crystal & symmetry & system & theory & remark & result & experiment \\
\hline
Al$_3$Au$_2$Ba & C2/m & - & PET-OMat-S (machine-learned potential) & - & ΔH$_f$ -0.52 eV/atom & - \\
ordered Ta$_2$Se$_{0.75}$S$_{0.25}$ & I4mm & - & MACE-MPA-0 (machine-learned potential) & doubtful: it includes the strain energy of another functional's geometry & mixing energy relative to Ta$_2$Se and Ta$_2$S in the P4/nmm structure 2.798 meV per atom & - \\
Ta3Cu2Al3 & P3m1 & (11-20) surface, 4.4 Å film & EAM (force field) & - & E$_{surf}$ 1.29 J m-2 & - \\
Pd$_4$Sn & Fdd2 & neutral $\mathrm{Vac_{Pd}}$ (13-fold site), supercell size: 30 atoms, chemical potential limit: Pd-rich & DFT-PBEsol & - & ΔE$_f$ 1.07 eV & - \\
(11$\bar{2}$0) CaGeO$_6$Se surface & P312 & 7.3 Å slab & DFT-HSE06 & - & theoretical VBM–CBM gap 4.10 eV & - \\
(11$\bar{2}$0) Al$_2$PtSr surface & R$\bar{3}$m & 6.5 Å slab & PET-OMat-S (machine-learned potential) & - & E$_{surf}$ 1.00 J m-2 & - \\
Ag$_3$PSe$_4$ & Pmn2$_1$ & $\mathrm{Cr_{Ag}}$ (site 2 of 2), sublattice concentration 1/12 & WC & - & total spin magnetic moment of the cell 4.926 Bohr magnetons; largest local magnetic moment (spin contribution) 4.070 Bohr magnetons & - \\
Ba$_2$MnO$_6$U & Fm$\bar{3}$m & - & DFT-PBEsol & - & a-axis length 8.359 Å & a = 8.52 Å (experimental value quoted from Galasso) \\
TiCoAs & Pnma & Zr substituting for Ti, 1 in 8 & DFT-HSE06 & doubtful: it includes the strain energy of another functional's geometry & substitutional energy -0.12 eV & - \\
Ir$_2$NiPtRh$_3$ & P$\bar{1}$ & - & DFT-r2SCAN & - & crystal density 16.43 g cm⁻³; average nearest-neighbor distance ⟨d$_{NN}$⟩ 2.635 Å; a-axis length 4.654 Å; unit-cell parameter b 7.086 Å; cell parameter along the c axis 7.100 Å; average distance from Pt to its 12 nearest neighbors 2.701 Å & - \\
(001) FrGaS$_2$ surface & C2/c & 10.9 Å slab & DFT-r2SCAN & - & EA 2.39 eV & - \\
Ge$_2$IrLaMg & - & (100)-oriented film, t ≈ 12 Å, outermost La atoms replaced with Sc & HISS & - & theoretical VBM–CBM gap 0.00 eV & - \\